Simulation summary

Calculations on Al4P2AsSb (R3m) with DFT (PBE) yield a bulk elastic modulus of 67 GPa. With DFT (PBE), we obtain for TiZrN2 (R-3m) a density of states within about 0.2 eV of the Fermi energy of 0.404 states/eV per atom and a mean Fermi velocity ⟨vF⟩ of 6.565 10⁵ m/s. With DFT (PBE), we obtain for Hf2Pb2N3F3 (Pmmm) a unit-cell edge length a of 4.111 Å, a unit-cell parameter b of 4.244 Å, a c-axis length of 8.714 Å, a volumetric mass density of 9.506 g/cc, an average distance from each atom to its closest neighbor of 2.272 Å and a minimum first-shell distance around Hf of 2.037 Å. Calculations on CsCl-type MgPd (Pm-3m) with MACE-MPA-0 (machine-learned potential) yield a bulk elastic modulus of 87 GPa. With DFT (PBEsol), we obtain for GeSi4C4Sn (P3m1) a cell volume per atom of 13.1 Å^3/atom. With rigid-ion Morse (force field), we obtain for SrCaO2 (R-3m) a VRH shear modulus G of 52.00 GPa, a VRH Young's modulus of 132.0 GPa, an elastic stiffness c11 of 158.9 GPa, an elastic stiffness c12 of 54.11 GPa, an elastic stiffness c13 of 70.97 GPa and an elastic stiffness c33 of 147.1 GPa. With HSE06@PBE, we obtain for MgCd2ZnO4 (Pm) a calculated direct band gap of 1.998 eV. As measured, Mg0.25Zn0.75O (alloy, wurtzite, P63mc) has a band gap of 3.8 eV (film, 300 K, optical absorption). Calculations on Zn3MgO4 (P3m1) with HSE06@PBE yield a calculated electronic band gap of 2.98 eV. In experiments on C (diamond, Fd-3m), the smallest direct gap is 7.12 eV (natural diamond, onset of direct absorption, optical absorption). Calculations on BC8 carbon with HSE06@PBE yield a calculated direct band gap of 3.636 eV. With revPBE, we obtain for BaAl2HfO6 (P4/mmm) (remark: doubtful) a directional harmonic mean hole mass ⟨1/mh*⟩⁻¹ of 1.899 m₀. Calculations on Al3Cu3Ni (Cm) (ε = -2.25% along [010], all other strain components zero) with DFT (LDA) yield a calculated electronic band gap of 0.00 eV. With vdW-DF, we obtain for Hf2TiSe6 (R-3) (-1.2% uniaxial strain along [11-20]) (remark: doubtful) a density of states within about 0.2 eV of the Fermi energy of 0.104 states/eV per atom. In experiments on BP (F-43m), the smallest direct gap is 4.25 eV (film, photo- and electroreflectance). Calculations on boron phosphide (P-6m2) with DFT (LDA) yield a calculated direct band gap of 0.714 eV. With SevenNet-l3i5 (machine-learned potential), we obtain for NbTa3 (Fm-3m) a cell volume per atom of 18.3 Å^3/atom. With DFT (PBEsol), we obtain for HgLi2GeO4 (C2221) (ε = +3% along [010], all other strain components zero) an average distance from each atom to its closest neighbor of 1.882 Å, a minimum first-shell distance around Hg of 2.218 Å and a longest center-to-vertex distance in the Hg coordination polyhedron of 2.299 Å. With DFT (PBEsol), we obtain for ZrCo2Si2 (I4/mmm) (uniaxial strain ε = -2.25% along [110]) a cell volume per atom of 13.0 Å^3/atom. With MACE-MPA-0 (machine-learned potential), we obtain for Pb4FeRuTa2O12 (I4/mmm) (-2% uniaxial strain along [100]) a cell volume per atom of 13.2 Å^3/atom. Calculations on titanium orthosilicate (Cmmm) with MACE-MPA-0 (machine-learned potential) yield a bulk elastic modulus of 249 GPa. With DFT (PBEsol), we obtain for SnHfO4 (Cmmm) ((001)-plane biaxial strain: +1%) a cell volume per atom of 12.5 Å^3/atom. Calculations on MoWO6 (Pc) (sheared by +2.4% between the [001] and [010] axes) with SevenNet-0 (machine-learned potential) yield a ΔE vs. the undeformed cell of 0.923 meV per atom and a shear component of the stress tensor of 0.864 GPa. Calculations on MnIr (Pm-3m) (in the IrAl lattice) with BLYP yield a density of states within about 0.2 eV of the Fermi energy of 0.861 states/eV per atom, a mean Fermi velocity ⟨vF⟩ of 3.412 10⁵ m/s, a spin polarization near the Fermi level of 78.16 % and a maximum site-projected spin moment of 3.280 Bohr magnetons. Experimentally, LuS (Fm-3m) has a volume of 19.21 Å³/atom (diffraction). Calculations on B1 lutetium monosulfide with DFT (PBE) yield a cell volume per atom of 19.4 Å^3/atom. When AgMg (beta', Pm-3m) is measured, the density is 6.05 g/cm³ (single crystal, 250 K). Calculations on AgMg (Cmcm) with DFT (r2SCAN) yield a volumetric mass density of 5.884 g/cc, an average distance from each atom to its closest neighbor of 2.823 Å, a unit-cell edge length a of 3.007 Å, a unit-cell parameter b of 10.79 Å, a c-axis length of 4.599 Å and an average of the 7 shortest interatomic distances from the Mg site of 2.912 Å. Calculations on FeMoB8 (C2/m) with revPBE yield a density of states within about 0.2 eV of the Fermi energy of 0.100 states/eV per atom.